LDA gives CaPdZnGa (R3m) an average DOS within approximately ±0.2 eV of the Fermi level of 0.507 states/eV per atom and a ⟨vF⟩ of 6.031 10⁵ m/s.
GGA-PBEsol predicts that MgMoN2 (P63/mmc) (+2% biaxial strain in the (0001) plane) has an average volume per atom of 9.9 Å³ per atom. In the lab, unstrained MgMoN2 (P63/mmc) shows a volume of 9.68 Å³/atom (298 K, diffraction).
rVV10 predicts that HgGaSSe (R3m) has a formation energy from the elements of -0.18 eV atom⁻¹.
LDA gives LiNaMoO4 (I-4) (remark: doubtful: it includes the strain energy of another functional's geometry) a formation energy from the elements of -2.26 eV atom⁻¹.
PBEsol+SOC gives Nb2Mn (I4/mcm) a magnetic moment per atom of 0.28 μB per atom.
HSE06+D3 gives body-centered cubic SeF6 a calculated min. direct gap of 7.027 eV.
HSEsol gives Si5C (P3m1) (at 4 GPa) (remark: without LO-TO splitting) a highest phonon wavenumber at q = 0 (without LO–TO splitting) of 780 cm-1.
r²SCAN gives PtSi3C3Sn (Pm) an average DOS within approximately ±0.2 eV of the Fermi level of 0.177 states/eV per atom.
r²SCAN predicts that In3Ga2AsBi4 (R3m) has a ρ of 6.843 g/cm3, an average nearest-neighbor distance of 2.735 Å, a lattice constant a of 4.575 Å, a lattice parameter c of 56.01 Å and an avg. NN distance at the Bi site (4 neighbors) of 2.836 Å.
r2SCAN+D3(BJ) gives VS2 (R3m) (-3.6% [1-100] uniaxial strain) a magnetic moment per atom of 0.32 μB per atom.
PET-OMat-S (machine-learned potential) gives In2GaAl3As4Sb2 (Cm) a compression modulus of 51 GPa.
GGA-PBEsol gives CaPdBi2O6 (R3) a lowest zone-centre optic mode frequency (negative when imaginary) of 76.88 cm-1.
SevenNet-0 (machine-learned potential) gives Fe6CoNi2Si3 (Imm2) an average volume per atom of 11.1 Å³ per atom.
r²SCAN predicts that Hf2Zr2N3 (I4/mmm) has a formation energy from the elements of -1.67 eV atom⁻¹.
r²SCAN gives Al3P2As (C222) (at 4.5 GPa) a lowest zone-centre optic mode frequency (negative when imaginary) of 107.5 cm-1, an average κL at 300 K of 49.36 W/m·K and an orientation-averaged phonon thermal conductivity at 300 K for isotopically pure material of 49.36 W/m·K.
r²SCAN gives Ga2Si2O7 (Fd-3m) (on the lattice of In2Si2O7) a calculated band gap of 1.41 eV.
GGA-PBEsol gives ZnTiPt6 (P4/mmm) (remark: without LO-TO splitting) a highest phonon wavenumber at q = 0 (without LO–TO splitting) of 247 cm-1.
RPA@r2SCAN gives ZrGe3Si2N8 (R-3m) a formation energy from the elements of -0.42 eV atom⁻¹.
HSE06+D3(BJ) predicts that YZnAsS (R-3m) (on the lattice of YZnPS) has a calculated band gap of 1.48 eV.
r²SCAN predicts that YZrB4 (P6/mmm) has an average DOS within approximately ±0.2 eV of the Fermi level of 0.223 states/eV per atom, an intraband plasma frequency ωp (isotropic average) of 5.261 eV, an ab-plane unscreened plasma frequency of 5.467 eV, a ħω_p,c of 4.821 eV, a ρ0λ averaged over transport directions of 13.10 10⁻¹⁶ Ω m² and a ρλ perpendicular to the c-axis of 12.02 10⁻¹⁶ Ω m².
GGA-PBEsol predicts that D03 Fe3Ga (remark: doubtful) has an average DOS within approximately ±0.2 eV of the Fermi level of 0.819 states/eV per atom, a ⟨vF⟩ of 2.566 10⁵ m/s, a spin polarization ratio near the Fermi energy of -38.34 % and a max. atomic spin moment ms of 2.409 μB. Experimentally, Fe3Ga (Fm-3m) has an ordered moment of 1.7 μB (for Fe).
r²SCAN predicts that ordered Hf0.75Ti0.25Se2 (C2/m) has an avg. NN distance at the Se site (3 neighbors) of 2.633 Å.
r2SCAN+rVV10 predicts that Sr3PbTe4 (Pmmm) has a directionally averaged hole effective mass (harmonic mean) of 0.234 m₀.
r2SCAN+D3(BJ)-ATM gives wurtzite CdS (P63mc) a total (electronic + ionic) dielectric constant of 8.7. In experiments on it, the static permittivity is 9.3.